Simulation summary

MoRuN in P4/nmm / DFT-r2SCAN / formation enthalpy -0.10 eV atom⁻¹
RuIrNiAl3 in P4mm / DFT (LDA) / formation enthalpy -0.78 eV atom⁻¹
TaMoN2 in P-6m2 / PET-OMAD-S (machine-learned potential) / formation enthalpy -0.86 eV atom⁻¹
HgS in P63/mmc / LAK (remark: doubtful: it includes the strain energy of another functional's geometry) / formation enthalpy 0.26 eV atom⁻¹ [lab value: HgS (phase not stated): formation enthalpy -58.16 kJ/mol (298 K)]
SrCd2Ga2 in I4/mmm / DFT-r2SCAN (remark: doubtful: it includes the strain energy of another functional's geometry) / formation enthalpy -0.41 eV atom⁻¹
hexagonal MoP / DFT-PBEsol / formation enthalpy -0.77 eV atom⁻¹
Ta2VB6 in R-3m / DFT-PBE / formation enthalpy -0.67 eV atom⁻¹
TiHfCN in P4/mmm / PET-OMat-S (machine-learned potential) / formation enthalpy -1.39 eV atom⁻¹
TaSi2C3 in P3m1 / DFT-r2SCAN / formation enthalpy -0.10 eV atom⁻¹
CsAu3S2 in P-3m1 / WC (remark: doubtful: it includes the strain energy of another functional's geometry) / formation enthalpy -0.43 eV atom⁻¹
AuAg2Sn in P-3m1 / DFT-PBEsol / formation enthalpy 0.04 eV atom⁻¹
BeZnS2 in P-4m2 / SCAN (remark: doubtful: it includes the strain energy of another functional's geometry) / formation enthalpy -1.10 eV atom⁻¹
In2AlNP2 in Imm2 / SevenNet-l3i5 (machine-learned potential) / formation enthalpy -0.24 eV atom⁻¹
AgRhO2 in R-3m / DFT-r2SCAN (remark: doubtful) / formation enthalpy -0.62 eV atom⁻¹
ordered Ta0.5Nb0.5Ru in P4/mmm / DFT-PBE / formation enthalpy -0.27 eV atom⁻¹
WSiN2 in P3m1 / optB86b-vdW (remark: doubtful: it includes the strain energy of another functional's geometry) / formation enthalpy -0.72 eV atom⁻¹
delafossite CuInO2 / DFT-PBEsol / formation enthalpy -1.19 eV atom⁻¹
NaAlSi in P4/nmm / PBE+D3(BJ) / formation enthalpy -0.11 eV atom⁻¹
ordered AlAs0.25P0.75 in P-43m / DFT-PBEsol / formation enthalpy -0.53 eV atom⁻¹
ordered MoAs0.5P0.5 in P-6m2 / DFT-r2SCAN / formation enthalpy -0.49 eV atom⁻¹
Ag2Sn in Fm-3m / DFT-r2SCAN / formation enthalpy 0.18 eV atom⁻¹
rock salt SrO / DFT-PBEsol / formation enthalpy -2.83 eV atom⁻¹ [lab value: formation enthalpy -592 kJ/mol (NaCl type, 298 K)]
Ta2B in P-3m1 / DFT-r2SCAN / formation enthalpy -0.43 eV atom⁻¹
ordered Ge0.5Si0.5O2 in Cmmm / DFT-r2SCAN / formation enthalpy -2.37 eV atom⁻¹
CsK2La3S6 in C2/m / PET-OMAD-S (machine-learned potential) / formation enthalpy -1.79 eV atom⁻¹
Sr5Pb3 in I4/mmm / DFT-PBEsol / formation enthalpy -0.38 eV atom⁻¹
fluorite-type SrCl2 in Fm-3m / DFT-r2SCAN / formation enthalpy -2.84 eV atom⁻¹ [lab value: formation enthalpy -828.9 kJ/mol, or -2.864 eV/atom (cubic, 298 K)]
Mg2FeH6 in Fm-3m / DFT-PBEsol / formation enthalpy -0.39 eV atom⁻¹ [lab value: formation enthalpy -232 kJ/mol, or -0.267 eV per atom (from the van 't Hoff equation)]
Hf2Si in I4/mcm / rSCAN (remark: doubtful: it includes the strain energy of another functional's geometry) / formation enthalpy -0.79 eV atom⁻¹ [lab value: formation enthalpy -190 kJ/mol (298 K)]
RuWMo2 in Fm-3m / DFT-PBEsol / formation enthalpy 0.20 eV atom⁻¹
AuGa2 in Fm-3m / revPBE / formation enthalpy -0.20 eV atom⁻¹
Zr2HfCN2 in I4/mmm / DFT-PBE (remark: doubtful: it includes the strain energy of another functional's geometry) / formation enthalpy -1.62 eV atom⁻¹